Simulation summary

When AgCo$_2$NaO$_4$ [C2/m, no. 12] is calculated with HSE06 hybrid DFT, the calculated electronic band gap is 3.31 eV.
When the (110) surface of Zr2PtZn [P4mm] (4.7 Å film) is calculated with DFT (PBEsol), the calculated electronic band gap is 0.00 eV.
We ran HSE06@PBE on rutile-type silica and found that its calculated electronic band gap is 7.85 eV. In experiments on it, the optical gap is 8.75 eV (single crystal, 290 K, optical absorption threshold).
When a 2D slab of S$_2$Se$_4$Sn$_3$ is calculated with r2SCAN meta-GGA, the calculated electronic band gap is 1.25 eV.
We ran r2SCAN meta-GGA on TiNb [Pm-3m] and found that its calculated electronic band gap is 0.00 eV.
We ran B3LYP on GeO$_{12}$Si$_3$Zr$_2$ [P2, no. 3] and found that its calculated electronic band gap is 6.42 eV.
When a 2D slab of NbS$_4$Se$_4$W$_3$ [Cm, no. 8] (thickness 1 layer) is calculated with DFT-LDA, the calculated electronic band gap is 0.00 eV.
When the (001) surface of NiWO4 [P2/c] (5.0 Å film) is calculated with revPBE, the calculated electronic band gap is 0.23 eV. Measurements on bulk NiWO4 (monoclinic wolframite, P2/c) find a band gap of 3.0 eV (powder, 300 K, optical absorption).